cubic AgPo2Y (Fd-3m)
functional: DFT-LDA
mean electron mass: 0.08 m_e

rhombohedral Cd3S2Te2Zn (R3m)
functional: HSE
theoretical band gap: 0.96 eV

tetragonal AsBa2N4V (P4mm)
functional: DFT-LDA
theoretical band gap: 0.00 eV

cubic AgTaW2 (Fm-3m)
functional: WC
energy of formation: 0.62 eV/atom

Al2SSe2 (Cc), on the lattice of Ga2SSe2
functional: GGA-PBEsol
bulk modulus: 33 GPa

pyrochlore Lu2O7Pt2
functional: HSE06+BSE
remark: doubtful
binding energy of the lowest direct exciton: 0.986 eV

trigonal AgAuIn2 (P3m1), at a pressure of 1 GPa
functional: MACE-MPA-0 (machine-learned potential)
remark: doubtful: it relaxed to a cell whose proportions differ from the given one's by over 8%
volume: 21.7 Å³/atom

trigonal AlIn5N4P2 (P3m1), uniaxial strain ∥ [11-20]: -1%
functional: PET-OMat-S (machine-learned potential)
energy relative to the unstrained cell: 0.502 meV/atom
uniaxial stress, positive in tension: -0.847 GPa

monoclinic Hg3Mg2Si4Sr2Zn (Cm)
functional: PBEsol+D3
remark: doubtful: it includes the strain energy of another functional's geometry
energy of formation: -0.24 eV/atom

cubic AgFe4Hf (F-43m)
functional: PET-OMat-S (machine-learned potential)
longitudinal speed of sound in a polycrystal: 4.614 km/s
transverse speed of sound in a polycrystal: 2.796 km/s
elastic Debye temperature: 384.3 K

hexagonal CGaV2 (P6_3/mmc), uniaxial strain ∥ [1-100]: -1%
functional: r²SCAN
lattice constant c: 12.83 Å
density: 6.507 g/cm³
mean distance to the nearest neighbour: 2.173 Å
shortest distance from Ga to its first shell of neighbours: 2.689 Å
longest distance from Ga to its first shell of neighbours: 2.920 Å
mean transverse strain: 0.223 %
experiment: unstrained CGaV2 (MAX phase, P63/mmc): a = 2.93, c = 12.84 Å; unstrained CGaV2 (P63/mmc): density 6.39 g/cm³ (theoretical density from lattice parameters)

TaWMo4CoIr (Pmm2)
functional: r²SCAN
energy of formation: -0.03 eV/atom

orthorhombic MgNi5 (Cmmm)
functional: GGA-PBEsol
remark: without LO-TO splitting
top optical phonon: 362 cm-1

orthorhombic As2CrPd3 (Ibam)
functional: GGA-PBEsol
energy of formation: -0.26 eV/atom

AlYMg2 (Fm-3m)
functional: HSE
volume: 21.9 Å³/atom

Bi2YInO6 (Pc), +1.2% biaxial strain in the (001) plane
functional: GGA-PBEsol
remark: doubtful
mean electron mass: 0.67 m_e

CoRh6Ag (P4/mmm)
functional: PET-OMat-S (machine-learned potential)
remark: not the ground state
elastic Debye temperature: 387.2 K

hexagonal IrNi5 (P-62m)
functional: GGA-PBEsol
volume: 11.1 Å³/atom

Li2Ba2AsBi (P-6m2)
functional: PBE0
theoretical band gap: 1.81 eV

beta-tin monosulfide, under biaxial strain of +1% in the (010) plane
functional: r²SCAN
longest distance from Sn to its first shell of neighbours: 2.933 Å
strain normal to the (010) plane: -0.470 %

C49 zirconium disilicide, at a pressure of 15 GPa
functional: GGA-PBEsol
volume: 14.9 Å³/atom
experiment: ZrSi2 (Cmcm) at ambient pressure: volume 16.79 Å³/atom (diffraction)

triclinic C8H8OS2 (P-1)
functional: r2SCAN+D3(BJ)
hole mass (harmonic mean over directions): 4.223 m_e

rhombohedral As2Ga7P2Sb3 (R3m)
functional: AM05
theoretical band gap: 0.00 eV

rhombohedral GeIn4Se8Sn (R3m)
functional: AM05
density of states within about 0.4 eV of the Fermi level: 0.274 states/eV per atom